Computed values

We ran LDA on Sn₂TeS (P4/mmm, tetragonal) (same cell size and shape as Pb₂TeS) and found that its calculated band gap is 0.00 eV.

When NbTi₂N₃ (Immm, orthorhombic) is calculated with LAK, the calculated band gap is 0.00 eV.

We ran PBE on AlGaIn₂O₆ (P-6m2, hexagonal) (at 6 gigapascals) and found that its change in volume is -3.135 %.

We ran PBE on Al₆Mg₄O₁₂S (I-43m, cubic) and found that its formation energy is -2.84 eV per atom.

When HfMgSb₂ (R-3m, rhombohedral) is calculated with AM05, the density of states within about 0.2 eV of the Fermi level is 0.322 states/eV per atom and the mean Fermi velocity is 6.115 10⁵ m/s.

In the lab, ZrSiS (P4/nmm) shows a band gap of 0 eV (tetragonal layered, metallic, no gap). We ran LAK on ZrSiS (P4/nmm) and found that its calculated band gap is 0.00 eV.

We ran PBEsol on MgTi2O4 (I4/mmm) and found that its density of states within about 0.2 eV of the Fermi level is 0.556 states/eV per atom, its spin polarisation near the Fermi level is 95.03 % and its largest spin moment on one atom is 0.971 μB.

We ran r2SCAN on GeSi9 (I-4m2) (-1.6% uniaxial strain along [100]) and found that its calculated band gap is 0.58 eV.

We ran LDA on Pb5C3Ge2 (P3m1) (at 4.5 GPa) and found that its density of states within about 0.2 eV of the Fermi level is 0.237 states/eV per atom.

We ran PBE+D3(BJ) on MoTeSe (R3m, rhombohedral) and found that its volume is 21.6 Å³ per atom.

We ran PBEsol on rock-salt scandium nitride (Fm-3m, cubic) (same cell size and shape as HfN) and found that its mean distance to the nearest neighbour is 2.253 Å and its mean distance from the Sc site to its 6 nearest neighbours is 2.253 Å.

In experiments on MgAg (Pm-3m), the C44 is 49.4 GPa (beta', single crystal, 200 K). When B2 MgAg (Pm-3m) is calculated with PBEsol, the elastic constant C44 is 56.28 GPa.